Calculated properties

## cubic PtWSi (space group F-43m)
DFT (PBEsol) results
volume: 17 Å³ per atom

## cubic Ag2S (space group Pn-3m)
DFT (PBEsol) results
remark: doubtful
volume: 25 Å³ per atom
expt.: Ag2S (P21/c): volume 18.95 Å³/atom (diffraction)

## trigonal WNbCN (space group P3m1)
DFT (r2SCAN) results
volume: 11 Å³ per atom

## tetragonal InScN2 (space group P4/mmm), under 6 GPa pressure
PET-OMat-S (machine-learned potential) results
volume: 12 Å³ per atom

## zinc-blende CdSe (space group F-43m), at 1.5 GPa
PBE+D3 results
volume: 28 Å³ per atom
expt.: CdSe (P63mc) at ambient pressure: volume 28.05 Å³/atom (diffraction)

## rhombohedral RuTi (space group R-3m)
DFT (LDA) results
volume: 14 Å³ per atom
expt.: RuTi (Pm-3m): volume 14.47 Å³/atom (diffraction)

## hexagonal Na3Sb, ε_biax = -2% in the (0001) plane
PET-OMat-S (machine-learned potential) results
volume: 29 Å³ per atom
expt.: unstrained Na3Sb (P63/mmc): volume 29.48 Å³/atom (diffraction)

## B2 RuZr (space group Pm-3m)
SevenNet-0 (machine-learned potential) results
volume: 18 Å³ per atom
expt.: volume 17.16 Å³/atom (diffraction)

## TiVC2 (space group R-3m)
PET-OMat-S (machine-learned potential) results
volume: 10 Å³ per atom

## tetragonal InBN2 (space group P-4m2)
PET-OMat-S (machine-learned potential) results
volume: 10 Å³ per atom

## rhombohedral CaCN2 (space group R-3m)
DFT (LDA) results
volume: 14 Å³ per atom
expt.: volume 14.54 Å³/atom (diffraction)

## Au2InSn (space group P-6m2)
DFT (r2SCAN) results
volume: 22 Å³ per atom